First-principles data

With PBEsol, we obtain for Sn substituting for Al in TiCo2Al2 [I4/mmm] (1 in 10) a substitution energy E_sub of 0.78 eV.

Calculations on VNi(110) surface [P4/mmm, tetragonal] (thickness t = 8.8 Å) with MEAM (force field) yield a surface energy σ of 2.14 J/m2.

With HSE06, we obtain for InGa2Al2P5 [Cm, monoclinic] a calculated largest gap near EF of 2.214 eV and a calculated energy of the lowest unoccupied state relative to the highest occupied state of 2.214 eV.

Calculations on Pd substituting for Ag in ScAgZn2 [F-43m, cubic] (substitution level 1/8) with SG4 (remark: doubtful: it includes the strain energy of another functional's geometry) yield a substitution energy E_sub of -0.93 eV.

With r2SCAN+rVV10, we obtain for Fe5CoPd2Pt2 [Pmm2] a magnetic moment per atom of 1.90 Bohr magnetons per atom.

Calculations on Hf2Rh2Au(100) surface [P4/mbm, tetragonal] (thickness t = 3.7 Å) with r2SCAN yield a WF of 4.53 eV.

With HSE06@PBE, we obtain for Ca2ZnN2(100) surface [I4/mmm, tetragonal] (thickness t = 3.6 Å) an ionisation energy of 2.69 eV.

Calculations on CdS [Cm, monoclinic] with Stillinger-Weber (force field) yield an atomic volume of 24.8 Å³ per atom. Measurements on CdS (F-43m) find a volume of 24.81 Å³/atom (diffraction).